Calculated properties

## Ti2Sn (P6_3/mmc, no. 194), biaxially strained by +1% in the (0001) plane, cell otherwise fixed
DFT (PBEsol) results
mean nearest-neighbour distance: 2.751 Å
shortest Ti nearest-neighbour distance: 2.736 Å
longest Ti–neighbour distance in the first coordination sphere: 3.069 Å

## Rb (Im-3m, no. 229)
r2SCAN+D3(BJ) results
mean atomic volume: 92 Å^3/atom
experimental value: volume 88.70 Å³/atom (90 K, diffraction)